Calculated properties

According to PET-OMat-S (machine-learned potential), Sr2NiMoO6 (space group Fm-3m) (+4.5% shear strain between [001] and [110]) has a strain energy of -0.658 meV/atom and a shearing stress (τ) of 3.319 GPa. According to LDA (VWN), D03 Fe3Si has a magnetic moment per atom of 1.1 Bohr magnetons per atom. Measurements on it find a saturation moment per atom of 1.2 μB (saturation magnetization).